Computed values

Measurements on ScVO4 (I41/amd) find a bulk modulus of 178 GPa (zircon, 300 K, high-pressure powder XRD). With r²SCAN+U, we obtain for zircon-type ScVO4 in I41/amd a bulk modulus of 165 GPa.

In the lab, Ta0.25W0.75B (alloy, Cmcm) shows a bulk modulus of 340 GPa (radial X-ray diffraction in a diamond-anvil cell). Calculations on orthorhombic W3TaB4 in Imm2, no. 44 with DFT-r2SCAN yield a bulk modulus of 344 GPa.

With DFT-r2SCAN, we obtain for orthorhombic CdKAs in Pbca, no. 61 a bulk modulus of 21 GPa.

Calculations on Lu4HfTi3O14 in R-3m with r²SCAN+U yield a bulk modulus of 203 GPa.

Calculations on trigonal Ti6O in P-31c, no. 163 with DFT-r2SCAN yield a bulk modulus of 141 GPa.

With DFT-r2SCAN, we obtain for tetragonal Fe4Mn5Ge2Se5 in I4/mmm, no. 139 a bulk modulus of 79 GPa.

Calculations on rhombohedral potassium bismuthate in R-3c, no. 167 with DFT-r2SCAN yield a bulk modulus of 106 GPa.

Calculations on Sr3Ni2O5 in Immm with r²SCAN+U yield a bulk modulus of 122 GPa.